DFT results

formula & space group & system & method & average volume per atom [Å³/atom] & measured \\
\hline
magnesium oxide MgO & - & -0.8% [111] uniaxial strain & PET-OMat-S (machine-learned potential) & 10 & unstrained MgO (Fm-3m): volume 9.33 Å³/atom (diffraction) \\
HgZnF4 & I41/amd & - & PBE & 13 & - \\
thortveitite-type Ca$_2$As$_2$O$_7$ & C2/m, no. 12 & - & PBE & 15 & - \\
tantalum niobium nitride TaNb$_5$N$_6$ & C2/m, no. 12 & - & PET-MAD-S 1.6 (machine-learned potential) & 11 & - \\
tantalum molybdenum nitride TaMoN & P4/nmm, no. 129 & +0.8% [100] uniaxial strain & PET-MAD-S 1.6 (machine-learned potential) & 12 & unstrained TaMoN (P4/nmm): volume 12.34 Å³/atom (diffraction) \\
SnSi3Ge4 & R3m & - & SevenNet-l3i5 (machine-learned potential) & 24 & - \\
copper indium fluoride CuInF$_4$ & C2/m, no. 12 & (001) biaxial strain, ε = -0.8% & PBE+D3(BJ) & 14 & - \\
NbMo$_2$CN$_2$ & P$\bar{6}$m2, no. 187 & - & PET-OMAD-S (machine-learned potential) & 10 & - \\
intermetallic Ni$_3$Cu$_3$Sn$_2$ & R$\bar{3}$m, no. 166 & under 8 GPa & PBE & 13 & - \\
hafnium zirconium selenide HfZrSe$_4$ & I$\bar{4}$m2, no. 119 & - & r2SCAN & 27 & - \\
SrRuO3 & Imma & - & MACE-MPA-0 (machine-learned potential) & 13 & SrRuO3 (Pnma): volume 12.08 Å³/atom (diffraction) \\
Mo$_2$Ni$_3$Si Laves phase & - & - & PBE & 12 & - \\